PET-OMAD-S (machine-learned potential) gives palmierite-type strontium orthovanadate a volume of 13.8 Å^3/atom. In experiments on it, the volume is 14.10 Å³/atom (diffraction).